First-principles data

crystal & space group & case & functional & remark & result & experiment \\
\hline
tetragonal BaTiO$_{3}$ & - & -3% [001] uniaxial strain & LDA & - & conduction-band effective mass 0.59 m_e & BaTiO3 (P4mm): electron mass 6.5 m_e (n-type) \\
ScGa$_{5}$N$_{6}$ & Cm, no. 8 & - & PET-OMAD-S (machine-learned potential) & - & K$_{0}$ 171 GPa & - \\
Ca$_{3}$PtVO$_{6}$ & R-3c, no. 167 & - & PBE+U & - & cell volume per atom 13 Å³ per atom & - \\
Ni$_{2}$AsSb & P-6m2, no. 187 & 2 GPa & MACE-MPA-0 (machine-learned potential) & without LO-TO splitting & top zone-centre optical mode 272 cm⁻¹ & - \\
cubic PbMoO$_{3}$ & - & - & r²SCAN & - & cell volume per atom 13 Å³ per atom & - \\
orthorhombic MgSiN$_{2}$ & Pna2$_{1}$, no. 33 & - & LDA & - & theoretical E$_{g}$^dir 4.777 eV & MgSiN2 (Pna21): smallest direct gap 6.35 eV (film, optical transmittance) \\
As & Cmce & - & PBE+D3(BJ) & - & cell volume per atom 22 Å³ per atom & volume 22.13 Å³/atom (diffraction) \\
Pr$_{2}$NiC$_{4}$ & Ibam, no. 72 & - & PBE & - & E$_{form}$ -0.1 eV per atom & - \\
Bi$_{2}$Cr$_{4}$O$_{11}$ & C2/m, no. 12 & - & r²SCAN & - & magnetization M 0.5 μB/atom & - \\
NaCdCoF$_{6}$ & P321, no. 150 & - & PBE+U & - & magnetization M 0.1 μB/atom & - \\
monoclinic Al₆CoCu₄Ir & P2/m & - & LDA & doubtful: it includes the strain energy of another functional's geometry & E$_{form}$ -0.3 eV per atom & - \\
Pt$_{3}$Au$_{5}$ & P4mm, no. 99 & same cell size and shape as Ni$_{3}$Au$_{5}$ & LDA & - & theoretical electronic band gap 0.0 eV & - \\
W$_{2}$MoO$_{9}$ & Cmmm, no. 65 & +1.6% biaxial strain parallel to (001) & PBEsol & - & theoretical electronic band gap 0.2 eV & - \\
ZrO2 & P42/nmc & +1.5% biaxial strain in the (110) plane & PBEsol & - & strain energy 5.845 meV atom⁻¹; average in-plane stress (tensile positive) 5.620 GPa & - \\
CaRuO$_{2}$S & P4/mmm, no. 123 & - & MACE-MPA-0 (machine-learned potential) & - & K$_{0}$ 83 GPa & - \\
C5Si & P3m1 & +0.75% biaxial strain in the (0001) plane & PBEsol & - & a-axis lattice constant 2.735 Å; lattice constant c 6.743 Å; density ρ 3.349 g/cm3; mean nearest-neighbor separation 1.588 Å; distance from carbon to the closest atom in its first coordination shell 1.527 Å; d$_{max}$ from C to its first coordination shell 1.661 Å & - \\